compound  symmetry  system  expt.  method  remark  result
(11-20) AlInO₃ surface  R3c  10.4 Å slab  -  PBE+D3  doubtful: it includes the strain energy of another functional's geometry  surface energy 1.63 J/m²
(1 1 0) cubic boron phosphide surface  -  6.4 Å slab  -  SCAN  doubtful: it includes the strain energy of another functional's geometry  surface energy 2.18 J/m²
N₂ScTi  R-3m  neutral nitrogen monovacancy (V_N), 28-atom simulation cell, with respect to the elemental phases  -  MACE-MPA-0 (machine-learned potential)  -  formation energy 3.59 eV
TiNb2Al9  C2/m  neutral C interstitial, 36-atom cell  -  PBE  -  density of states within about 0.4 eV of the Fermi level 0.235 states/eV per atom
(1 1 0) B1 lanthanum monoselenide surface  -  8.5 Å slab  -  rev-vdW-DF2  -  work function 2.84 eV
wurtzite-derived MoN₄Zn₃  -  -  volume = 12.33 Å³/atom (295 K, diffraction)  PBEsol  -  volume 11.9 Å³ per atom
Co2Cu  I4/mmm  (110) surface, 9.0 Å film  -  PBE  -  mean distance to the nearest neighbour 2.422 Å; distance between the film's outermost nuclei 7.216 Å; shortest distance between two atoms 2.348 Å
RbAu (rubidium auride)  Pm-3m  zinc-for-gold substitution (Zn_Au), 1/16 substitution  -  HSE03  -  largest spin moment on one atom 0.016 μB
(1 0 0) ordered Ga₀.₂Al₀.₈As surface  Imm2  8.0 Å slab  -  PBE  doubtful: it includes the strain energy of another functional's geometry  surface energy 0.68 J/m²
ordered TaTe₁.₅S₀.₅  P3m1  -  -  PBE+D3(BJ)  -  volume 23.7 Å³ per atom
In4AlAs5  Cm  (010) surface, 4.3 Å film  -  PBE  -  mean distance to the nearest neighbour 2.549 Å; distance between the film's outermost nuclei 2.913 Å; shortest distance between two atoms 2.426 Å
Cs2SiF6  Fm-3m  (110) surface, 6.3 Å film  -  PBEsol  -  electron affinity 1.35 eV
ordered W₀.₅Mo₀.₅  P4/mmm  neutral antisite molybdenum on the tungsten sublattice (Mo_W), biaxially strained by +0.75% in the (001) plane, cell of 32 atoms  -  PBE  -  mean outward shift of the defect site's first shell of neighbours -0.002 Å; largest shift of a host atom 0.002 Å
BiGa₄Sb₃  Pmm2  -  -  PBEsol  -  shear modulus (Hill average) 25.74 GPa; Young's modulus (Hill average) 65.73 GPa; Poisson's ratio (Hill average) 0.277; longitudinal speed of sound in a polycrystal 3.716 km/s; transverse speed of sound in a polycrystal 2.065 km/s; elastic Debye temperature 222.0 K
(1 1 0) HgNa₂O₂ surface  I4/mmm  9.8 Å slab  -  PBE+D3(BJ)  doubtful: it includes the strain energy of another functional's geometry  surface energy 0.46 J/m²
(1 0 0) Mg₄PdZn surface  C2/m  10.0 Å slab  -  PET-OMat-S (machine-learned potential)  -  surface energy 0.66 J/m²